{"compound": "NbRh", "space_group": "Pmma, orthorhombic", "observed": "volume = 15.25 Å³/atom (diffraction)", "method": "r2SCAN meta-GGA", "cell volume per atom [Å^3/atom]": 15.7}
{"compound": "ordered W₀.₈₇₅Mo₀.₁₂₅", "space_group": "C2/m, monoclinic", "method": "DFT (PBE)", "cell parameter a [Å]": 5.507, "unit-cell parameter b [Å]": 8.990, "c-axis lattice parameter [Å]": 5.511, "mass density [g/cm^3]": 17.86, "average nearest-neighbor distance [Å]": 2.752, "cell angle beta (conventional cell) [degrees]": 109.5}
{"compound": "marcasite FeS2", "space_group": "Pnnm", "system": "-0.8% uniaxial strain along [001]", "observed": "FeS2 (marcasite, Pnnm): a = 4.447, b = 5.429, c = 3.385 Å (single crystal, 160 K, Pnnm setting, single-crystal X-ray diffraction, on the paper's own axes); unstrained FeS2 (marcasite, Pnnm): density = 4.8813 g/cm³ (300 K)", "method": "DFT (PBE)", "cell parameter a [Å]": 4.450, "unit-cell parameter b [Å]": 5.414, "c-axis lattice parameter [Å]": 3.363, "mass density [g/cm^3]": 4.917, "average nearest-neighbor distance [Å]": 2.228, "shortest bond length from S to its first coordination sphere [Å]": 2.228}
{"compound": "zinc-blende gallium arsenide", "system": "uniaxial strain ∥ [111]: +2%, transverse dimensions constant", "observed": "unstrained GaAs (F-43m): highest zone-centre phonon = 269 cm⁻¹ (far-infrared ellipsometry)", "method": "DFT (PBEsol)", "remark": "without LO-TO splitting", "highest optical phonon frequency at Γ [cm-1]": 259}
{"compound": "BaAl2ZrO6", "space_group": "R32", "method": "DFT (PBEsol)", "orientationally averaged effective hole mass (harmonic average) [mₑ]": 1.031}
{"compound": "Fe2Cd3Ge", "space_group": "Fd-3m", "method": "DFT (PBE)", "magnetic moment per atom [μB/atom]": 0.00}
{"compound": "VCrMo₂N₄", "space_group": "P3̄m1, trigonal", "method": "SevenNet-0 (machine-learned potential)", "cell volume per atom [Å^3/atom]": 9.4}
{"compound": "SrPbSiGeO₆", "space_group": "Pmmm, orthorhombic", "system": "+3% biaxial strain in (001), no Poisson relaxation", "method": "DFT (PBEsol)", "calculated band gap E_g [eV]": 0.00}
{"compound": "Pb₂AsVO₆", "space_group": "Amm2, orthorhombic", "system": "cell parameters taken from Pb₂SbVO₆", "method": "DFT (PBEsol)", "calculated band gap E_g [eV]": 0.00}
{"compound": "HfVO₄", "space_group": "Pmn2₁, orthorhombic", "method": "PET-OMat-S (machine-learned potential)", "frequency of the lowest Γ-point optical mode (negative values denote imaginary frequencies) [cm-1]": 43.31}
{"compound": "Ga₃BAs₄", "space_group": "P4̄3m, cubic", "method": "RPBE", "calculated band gap E_g [eV]": 0.48}
{"compound": "monoclinic GaAlO₃", "method": "vdW-DF-cx", "remark": "doubtful: it includes the strain energy of another functional's geometry", "E_form [eV per atom]": -2.59}
{"compound": "ZrSn₂S₆", "system": "sheet, biaxial in-plane strain ε = -1%", "method": "DFT (PBE)", "average nearest-neighbor distance [Å]": 2.573, "geometric thickness (center to center of the outermost atoms) [Å]": 3.013, "shortest bond length from Zr to its first coordination sphere [Å]": 2.569, "maximum first-shell Zr–neighbour separation r_max [Å]": 2.619}
{"compound": "ordered Ge₀.₂₅Sn₀.₇₅S₁.₂₅Se₀.₇₅", "space_group": "Pm, monoclinic", "system": "+1.6% biaxial strain in (001), no Poisson relaxation", "method": "PET-MAD-S 1.6+D3(BJ) (machine-learned potential)", "energy relative to the unstrained structure [meV/atom]": 6.048, "mean in-plane stress σ_∥ (positive = tensile) [GPa]": 2.513}
{"compound": "BaCaZr2O6", "space_group": "P4/mmm", "method": "HSE06@PBE", "calculated smallest valence-to-conduction band gap at the same k-point [eV]": 5.138}
{"compound": "Ba₂YTi₃O₈", "space_group": "P4/mmm, tetragonal", "method": "DFT (PBE)", "cell parameter a [Å]": 3.992, "c-axis lattice parameter [Å]": 11.55, "mass density [g/cm^3]": 5.730, "average nearest-neighbor distance [Å]": 2.141}
{"compound": "ZnSnAsSb", "space_group": "R3m, rhombohedral", "system": "uniaxial strain ∥ [11̄00]: +2%, transverse dimensions constant", "method": "r²SCAN+SOC", "remark": "doubtful", "density of states within about 0.2 eV of the Fermi energy [states/eV per atom]": 0.024}
{"compound": "triiron silicide", "space_group": "Pm3̄m, cubic", "system": "cell parameters taken from Fe₃Ge", "observed": "unstrained Fe3Si (DO3, Fm-3m): ordered moment = 2.3 μB (for Fe, B site, neutron diffraction)", "method": "DFT-LDA", "density of states within about 0.2 eV of the Fermi energy [states/eV per atom]": 1.164, "mean Fermi velocity ⟨v_F⟩ [10⁵ m/s]": 1.830, "spin polarization near the Fermi level [%]": -42.74, "largest local magnetic moment (spin contribution) [μB]": 1.895}
{"compound": "YGa₂AlN₄", "space_group": "P4̄2m, tetragonal", "method": "DFT-LDA", "CBM effective mass [mₑ]": 0.21}
{"compound": "niobium", "space_group": "Im3̄m, cubic", "system": "(001)-plane biaxial strain: -1.5%", "observed": "unstrained Nb (Im-3m): volume = 17.98 Å³/atom (diffraction)", "method": "DFT (PBEsol)", "cell volume per atom [Å^3/atom]": 17.2}
{"compound": "boron nitride", "space_group": "P6̄m2, hexagonal", "system": "(0001)-plane biaxial strain: -2.4%", "method": "DFT-LDA", "frequency of the lowest Γ-point optical mode (negative values denote imaginary frequencies) [cm-1]": 51.09}
{"compound": "MoNi", "space_group": "R3̄m, rhombohedral", "method": "DFT (PBEsol)", "density of states within about 0.2 eV of the Fermi energy [states/eV per atom]": 1.215, "mean Fermi velocity ⟨v_F⟩ [10⁵ m/s]": 4.186}
{"compound": "Cu3Ag3Sn2", "space_group": "R3m", "method": "DFT (PBE)", "calculated band gap E_g [eV]": 0.00}
{"compound": "ordered AlAs₀.₇₅Sb₀.₂₅", "space_group": "Amm2, orthorhombic", "method": "r2SCAN meta-GGA", "remark": "doubtful: it includes the strain energy of another functional's geometry", "E_form [eV per atom]": -0.51}
{"compound": "MnCoPtNi", "space_group": "Pmmm, orthorhombic", "method": "DFT-LDA", "density of states within about 0.2 eV of the Fermi energy [states/eV per atom]": 1.158, "mean Fermi velocity ⟨v_F⟩ [10⁵ m/s]": 2.646, "spin polarization near the Fermi level [%]": 37.69, "largest local magnetic moment (spin contribution) [μB]": 2.570}
{"compound": "P2Se5", "space_group": "Fdd2", "system": "+2.4% biaxial strain in the (100) plane", "method": "DFT (PBEsol)", "cell parameter a [Å]": 9.988, "unit-cell parameter b [Å]": 23.00, "c-axis lattice parameter [Å]": 7.049, "mass density [g/cm^3]": 3.748, "average nearest-neighbor distance [Å]": 2.169, "shortest bond length from Se to its first coordination sphere [Å]": 2.071}
{"compound": "Ga₄GeTe₇", "space_group": "P3̄m1, trigonal", "method": "DFT-LDA", "calculated band gap E_g [eV]": 0.00}
{"compound": "ZrSnS4", "system": "sheet", "method": "DFT (PBE)", "CBM effective mass [mₑ]": 0.38}
{"compound": "CaLa₂FeO₆", "space_group": "R3̄, rhombohedral", "system": "+0.5% uniaxial deformation along [0001]", "method": "DFT (PBEsol)", "magnetic moment per atom [μB/atom]": 0.20}
{"compound": "HO", "space_group": "P4₁2₁2, tetragonal", "method": "DFT-LDA", "C13 [GPa]": 18.29, "C33 [GPa]": 53.91, "C44 [GPa]": 19.61, "VRH Poisson's ratio": 0.229}
{"compound": "Fe4CoPdNi2", "space_group": "Amm2", "system": "+4.5% biaxial strain in the (001) plane", "method": "EAM (force field)", "remark": "doubtful: this method may have relaxed the cell to another structure than the given one", "cell volume per atom [Å^3/atom]": 12.2}
{"compound": "Cs2AuInCl6", "space_group": "P4/mmm", "method": "DFT (PBEsol)", "E_form [eV per atom]": -1.31}